crystal	symmetry	case	expt.	theory	result
KNaYScS4	P2/m	-	-	r²SCAN+D3(BJ)	directional harmonic mean hole mass ⟨1/mh*⟩⁻¹ 0.546 m0
tetragonal TaW₇	P4/mmm	-	-	MACE-MPA-0 (machine-learned potential)	elastic stiffness constant C44 127.2 GPa; Poisson's ratio (Hill) 0.325; longitudinal sound velocity vl (polycrystalline) 5.406 km s⁻¹; S-wave velocity of the polycrystalline material 2.752 km s⁻¹; ΘD (elastic) 362.4 K
orthorhombic Ba₂ScAlO₅	Imma	-	-	GGA-PBEsol	minimum optical phonon frequency ω_min at the Γ point (imaginary modes negative) 85.47 1/cm; average electronic part of the relative permittivity 4.166; n_avg (long-wavelength limit, mean over directions) 2.041
cubic MgPtSi	F-43m	-	-	MS1	ΔHf -0.54 eV atom⁻¹
orthorhombic VIr	Cmcm	-	VIr (P4/mmm): volume 13.79 Å³/atom (diffraction)	r²SCAN	mean atomic volume 13.7 A^3/atom
Ba2AlTaO6	Fm-3m	-	-	HSE	calculated band-gap energy 5.15 eV
rhombohedral Ir₂NiAu₂	R-3m	-	-	r²SCAN	minimum optical phonon frequency ω_min at the Γ point (imaginary modes negative) 47.14 1/cm
orthorhombic MoNi₅	Cmmm	under 8 GPa pressure	-	OFR2	electronic density of states near the Fermi level (within about 0.2 eV) 0.884 states/eV per atom